At the r2SCAN+rVV10 level, ScMg2Sn (space group I4/mmm, tetragonal) shows a calculated density of 3.91 g cm⁻³, a decomposition energy (negative if stable) of 151 meV atom⁻¹, a cohesion energy of 3.10 eV per atom and a total DOS at the Fermi energy of 0.68 per eV per atom.
According to r2SCAN+U, MgFeSn2O6 (space group P1, triclinic) has a B_0 of 162 GPa.
In the lab, WSi2 (P6222) shows a density of 10.12 g/cm³ (CrSi2 type (C40), X-ray density). At the DFT-r2SCAN level, hexagonal WSi2 shows a calculated density of 9.97 g cm⁻³, a decomposition energy (negative if stable) of 72 meV atom⁻¹ and a cohesion energy of 6.00 eV per atom.
At the DFT-r2SCAN level, Mg3ZnO4 (space group Cm) shows a formation energy from the elements of -2.56 eV per atom.
At the r2SCAN+rVV10 level, CsAgZrTe3 (space group P21/m) shows a κ_L along the highest-κ direction at 300 K (r2SCAN, BTE) of 1.54 W/(m K).
At the r2SCAN+rVV10 level, Bi2Sn2Se5 (space group P-3m1) shows a calculated bandgap of 0.43 eV.
According to r2SCAN+U, trirutile LiFe2F6 (space group P42nm, tetragonal) has a B_0 of 80 GPa.
According to AMSET without the carriers' screening of phonons (r2SCAN's bands fitted to HSE06's, with spin-orbit coupling), Sr4Cu2O7 (space group P21/c, monoclinic) has a Fröhlich scattering fraction for holes in the impurity-free crystal at 600 K of 98 %, a ratio of the maximum p-type power factor along the best axis to the worst-axis power factor at the same carrier concentration (AMSET, 600 K) of 3.8, an AMSET best-axis power factor S²σ at optimal hole doping at 600 K of 2.8 μW/(cm K²), a p-type conductivity at p = 10¹⁹ cm⁻³ and 600 K (AMSET) of 1 S/cm and a μ_h (p = 10¹⁹ cm⁻³, 600 K, AMSET) of 1 cm2/V·s.
According to a thermal average over PBEsol's bands (fitted to HSE06's, with spin-orbit coupling), Ag2SiTe2Se (space group Cmc21, orthorhombic) has a valence-band conductivity effective mass based on HSE06 bands of 0.806 m_e.
According to r2SCAN+U, Ba4Cu2O7 (space group P21/c, monoclinic) has an elastic shear modulus of 42 GPa and an elastic modulus (E) of 110 GPa.
According to r2SCAN, for the best-conducting or the mean polarisation, Nd2Zn6Ge3 (space group P-62m, hexagonal) (wavelength: 918, thickness: 10) (remark: above a zero of ε1 at 0.32 eV that is too damped to count) has a lowest plasmon energy (best-conducting or mean polarization) of 14.35 eV.
At the DFT-r2SCAN level, ScMn6Ge6 (space group P6/mmm, hexagonal) shows a total magnetic moment per atom of 0.00 μB per atom.
According to DFT-r2SCAN, the ZrPtGe (101) surface (space group Pnma, orthorhombic) has a surface formation energy of 1.86 J/m².
At the r2SCAN+rVV10 level, In4GeSb2Te (space group I-42m) shows a formation energy from the elements of -0.20 eV per atom.
At the r2SCAN, from the optical spectrum level, La3SnO2 (space group I4/mmm, tetragonal) shows an intraband plasma energy ħω_p of 3.11 eV.
According to DFT-r2SCAN, weberite-type Gd3NbO7 (space group Cmcm, orthorhombic) has a frequency of the lowest-lying optical mode of -58 1/cm.
According to Boltzmann equation in r2SCAN+rVV10, CdGaSbTe (space group R3m, rhombohedral) has a proportion of κ_L due to wave-like phonon tunnelling at 300 K (Boltzmann equation, r2SCAN) of 1.00 %, a κ_L anisotropy (max/min) at 300 K from the r²SCAN phonon BTE of 1.26, a smallest principal value of the lattice thermal conductivity tensor at 300 K from the Boltzmann transport equation with r²SCAN of 5.85 W/(m K), an average phonon broadening relative to mode frequency at 300 K from the BTE with the r2SCAN functional of 1.30 % and a Tr(κ_L)/3 at 300 K from DFT (r2SCAN) and the Boltzmann transport equation of 6.87 W/(m K).
As measured, InP (F-43m) has a band gap of 1.35 eV (cubic (-43m)). According to HSE06+D3, zinc-blende InP (space group F-43m) has a calculated bandgap of 1.59 eV.
In the lab, LaAlO3 (Pm-3m) shows a volume of 11.11 Å³/atom (diffraction). At the DFT-r2SCAN level, cubic LaAlO3 (space group Pm-3m) shows an average volume per atom of 10.8 Å3/atom.
According to DFT-HSE06, pyrochlore Hg2Ni2OF6 has a calculated E_g (direct) of 2.04 eV.
At the DFT-r2SCAN level, Fe3Co4Ga (space group P4/mmm) shows an elastic shear modulus of 115 GPa and an elastic modulus (E) of 291 GPa.
According to DFT-r2SCAN, MnGe2Se4 (space group Pnma, orthorhombic) has a formation energy from the elements of -0.43 eV per atom.
According to DFT-HSE06, InAlSeS2 (space group Cmc21) has a calculated E_g (direct) of 2.93 eV, a calculated density of 3.70 g cm⁻³ and a decomposition energy (negative if stable) of 38 meV atom⁻¹.
According to r2SCAN+rVV10, Cu3Nb7O19 (space group P63/m, hexagonal) has a calculated density of 5.63 g cm⁻³, a decomposition energy (negative if stable) of 33 meV atom⁻¹ and a cohesion energy of 6.46 eV per atom.